{"compound": "huanzalaite (MgWO4)", "method": "r2SCAN", "computed minimum direct band gap [eV]": 3.88, "measured": "band gap = 4.06 eV (wolframite, monoclinic)"}